Simulation summary

Within PET-OMat-S (machine-learned potential), Ca2PBr (space group R-3m) (remark: without LO-TO splitting) is found to have a highest Γ-point phonon frequency of 256 cm⁻¹.
Within PBEsol, hcp yttrium (space group P6_3/mmc) (remark: without LO-TO splitting) is found to have a highest Γ-point phonon frequency of 153 cm⁻¹.
Within PET-OMat-S (machine-learned potential), GaAlP2 (space group P-4m2) (remark: without LO-TO splitting) is found to have a highest Γ-point phonon frequency of 424 cm⁻¹.
TiNbC (space group P3m1) was studied in r2SCAN (remark: without LO-TO splitting), where its highest Γ-point phonon frequency equals 612 cm⁻¹.
Within PBEsol, wurtzite zinc sulfide (space group P6_3mc) (10 GPa) (remark: without LO-TO splitting) is found to have a highest Γ-point phonon frequency of 390 cm⁻¹. Measurements on ZnS (F-43m) at ambient pressure find a highest zone-centre phonon of 277.5 cm⁻¹ (16 K, Raman scattering).
Within PBEsol, anatase hafnium oxide (remark: without LO-TO splitting) is found to have a highest Γ-point phonon frequency of 656 cm⁻¹. In experiments on HfO2 (P21/c), the highest zone-centre phonon is 773 cm⁻¹ (Raman scattering).
GaAlAs2 (space group R-3m) was studied in PBEsol (remark: without LO-TO splitting), where its highest Γ-point phonon frequency equals 234 cm⁻¹.
HfZrCSi (space group P4/mmm) was studied in PBEsol (remark: without LO-TO splitting), where its highest Γ-point phonon frequency equals 477 cm⁻¹.
ScAlN2 (space group P3m1) (+1.6% biaxial strain parallel to (0001)) was studied in SevenNet-l3i5 (machine-learned potential) (remark: without LO-TO splitting), where its highest Γ-point phonon frequency equals 679 cm⁻¹.
beta-zirconium nitride chloride (3 GPa) was studied in PBE+D3(BJ) (remark: without LO-TO splitting), where its highest Γ-point phonon frequency equals 612 cm⁻¹. When ZrNCl (R-3m) at ambient pressure is measured, the highest zone-centre phonon is 605 cm⁻¹ (Raman scattering).
α-ThSi2-type lanthanum disilicide (in the unit cell of SrSi2) was studied in PET-OMAD-S (machine-learned potential) (remark: without LO-TO splitting), where its highest Γ-point phonon frequency equals 398 cm⁻¹.
TaNbSi (space group P3m1) was studied in PET-OMAD-S (machine-learned potential) (remark: without LO-TO splitting), where its highest Γ-point phonon frequency equals 457 cm⁻¹.
Within r2SCAN, TiRuAl2 (space group F-43m) (remark: without LO-TO splitting) is found to have a highest Γ-point phonon frequency of 386 cm⁻¹.
Within PBEsol, BaCa2Sb2 (space group P-3m1) (remark: without LO-TO splitting) is found to have a highest Γ-point phonon frequency of 183 cm⁻¹.
HfZr2N3 (space group P-3m1) was studied in PET-OMat-S (machine-learned potential) (remark: without LO-TO splitting), where its highest Γ-point phonon frequency equals 509 cm⁻¹.
Within PBEsol, Heusler ScPd2In (space group Fm-3m) (remark: without LO-TO splitting) is found to have a highest Γ-point phonon frequency of 214 cm⁻¹.
rock-salt CsF (space group Fm-3m) was studied in PBE (remark: without LO-TO splitting), where its highest Γ-point phonon frequency equals 99 cm⁻¹. Experimentally, CsF (Fm-3m) has a highest zone-centre phonon of 127 cm⁻¹ (film, far-infrared transmission).
Within r2SCAN, AuAg2In (space group P-3m1) (remark: without LO-TO splitting) is found to have a highest Γ-point phonon frequency of 160 cm⁻¹.
AgCuAl2 (space group P2/m) was studied in EAM (force field) (remark: doubtful: it relaxed to a cell whose proportions differ from the given one's by over 8%; without LO-TO splitting), where its highest Γ-point phonon frequency equals 314 cm⁻¹.
TiTaRuAl (space group P4mm) was studied in r2SCAN (remark: without LO-TO splitting), where its highest Γ-point phonon frequency equals 293 cm⁻¹.
Within r2SCAN, TaSiC2 (space group P3m1) (remark: without LO-TO splitting) is found to have a highest Γ-point phonon frequency of 741 cm⁻¹.
Within r2SCAN, VW2MoC4 (space group Pmm2) (remark: without LO-TO splitting) is found to have a highest Γ-point phonon frequency of 753 cm⁻¹.
ScB3N4 (space group P-43m) was studied in PBEsol (remark: without LO-TO splitting), where its highest Γ-point phonon frequency equals 1003 cm⁻¹.
Within PBEsol, rhombohedral aluminum carbide (space group R-3m) (+1.5% [0001] uniaxial strain) (remark: without LO-TO splitting) is found to have a highest Γ-point phonon frequency of 826 cm⁻¹. In the lab, Al4C3 (R-3m) shows a highest zone-centre phonon of 864 cm⁻¹ (the highest of six Raman-active modes, at room temperature, by Raman spectroscopy, on a powder).